ordered Cd0.5Hg0.5Te (space group P3m1) was studied in DFT-r2SCAN, where its calculated E_gap equals 0.19 eV.

ZrSiC2 (space group Pm) was studied in DFT-r2SCAN, where its average volume per atom equals 12.6 Å³/atom.

In6PAs5 (space group P3m1) was studied in DFT-r2SCAN (remark: without LO-TO splitting), where its ω_max(Γ) equals 316 1/cm.

ScAlBN3 (space group P3m1) was studied in DFT-PBE, where its mass density equals 3.312 g/cc, its mean nearest-neighbour (NN) spacing equals 1.768 angstrom, its unit-cell parameter a equals 3.096 angstrom, its c equals 15.07 angstrom and its average distance from the Sc site to its 4 nearest neighbors equals 2.029 angstrom.

Within SevenNet-0 (machine-learned potential), InGa3Al2As6 (space group P3m1) is found to have an enthalpy of formation of -0.37 eV/atom.

B2 IrGa was studied in DFT-PBEsol, where its average volume per atom equals 13.9 Å³/atom. In the lab, IrGa (Pm-3m) shows a volume of 13.55 Å³/atom (diffraction).

Within PET-OMat-S (machine-learned potential), RuPt (space group P-6m2) is found to have an average volume per atom of 14.7 Å³/atom.

CuAl (space group P4/mmm) was studied in DFT-PBE, where its min. optical phonon freq. at Γ (imag. as negative) equals 223.9 1/cm.